[PBE] Hf2NaO6Sc (No. 121), at 16 GPa: volume change = -7.769 %
[LDA] AlGaN4Sc2 (No. 156): directionally averaged hole effective mass (harmonic mean) = 3.192 mₑ
[PET-MAD-S 1.6+D3(BJ) (machine-learned potential)] AlInN3Sc (No. 44): formation enthalpy = -1.17 eV/atom
[vdW-DF-C09] LaNaO12Pb2Ti4 (No. 111) (remark: doubtful: it includes the strain energy of another functional's geometry): formation enthalpy = -3.08 eV/atom
[optB88-vdW] AlB3N4 (No. 25), at 8 GPa (remark: doubtful): directionally averaged hole effective mass (harmonic mean) = 1.194 mₑ
[PBE] zinc-blende ZnS (F-43m), -1.2% biaxial strain in the (001) plane: electron effective mass = 0.17 mₑ [experimental value: unstrained ZnS (F-43m): electron mass 0.2 m_e (infrared cyclotron resonance in pulsed fields)]
[PBE] Sb2SeTe2, two-dimensional crystal, in-plane εxx = εyy = -0.5%: mean nearest-neighbor separation = 3.003 Å, thickness d from the bottommost to the topmost atom = 7.133 Å, shortest bond length from Sb to its first coordination sphere = 2.996 Å, first-shell Sb bond distance (max.) = 3.032 Å
[WC] zinc selenide, (001) plane strained biaxially by +2.4%: directionally averaged hole effective mass (harmonic mean) = 0.218 mₑ, strain energy = 5.132 meV atom⁻¹, mean in-plane stress (negative in compression) = 1.456 GPa [experimental value: unstrained ZnSe (zincblende, F-43m): hole mass 0.6 m_e]
[PBEsol] C15b Laves phase Cu4MgSn, +2% [110] uniaxial strain: V/N = 14.2 Å3/atom
[PET-OMat-S (machine-learned potential)] Li4O4V (No. 82): V/N = 12.8 Å3/atom
[r2SCAN] BiSi3 (No. 229), (001) plane strained biaxially by -1%: theoretical density = 5.939 g/cm^3, mean nearest-neighbor separation = 2.725 Å, shortest bond length from Bi to its first coordination sphere = 2.725 Å, first-shell Bi bond distance (max.) = 2.760 Å, out-of-plane strain normal to (001) = 0.287 %
[PBEsol] Ga3NP2, two-dimensional crystal: electron effective mass = 0.14 mₑ